First-principles data

antifluorite dimagnesium plumbide(110) surface, 4.9 Å thick layer
functional: r²SCAN
calculated direct gap E_g,dir: 0.489 eV

zinc tungsten oxide in C2/c, 2D form, 1 monolayer
functional: PBE+D3(BJ)
calculated direct gap E_g,dir: 3.683 eV

MoSe4W in Pmmn, 2D form, 4-layer
functional: HSE
calculated direct gap E_g,dir: 1.676 eV
lab value: bulk MoSe4W (alloy, P63/mmc): smallest direct gap = 1.6 eV (80 K, reflectance)

chalcopyrite copper aluminum telluride(110) surface, 8.5 Å thick layer
functional: GGA-PBEsol
calculated direct gap E_g,dir: 1.189 eV
lab value: bulk CuAlTe2 (I-42d): band gap = 2.06 eV

scandium sesquitelluride in R-3m, 2D form, 2-layer
functional: PBE+D3(BJ)
calculated direct gap E_g,dir: 0.970 eV

t-zirconium oxide
functional: HSE
calculated direct gap E_g,dir: 5.871 eV
lab value: ZrO2 (tetragonal, P42/nmc): smallest direct gap = 5.87 eV (film, nanostructure, 5 nm layers in Al2O3 nanolaminate, Al2O3 absorption subtracted, optical transmission and reflection)

Mg5S4Se in R3m
functional: GGA-PBEsol
calculated direct gap E_g,dir: 2.608 eV

zinc-blende AlP in F-43m, (110) surface, 5.8 Å film
functional: HSEsol
calculated direct gap E_g,dir: 1.227 eV
lab value: bulk AlP (zincblende, F-43m): smallest direct gap = 3.63 eV (4 K, optical)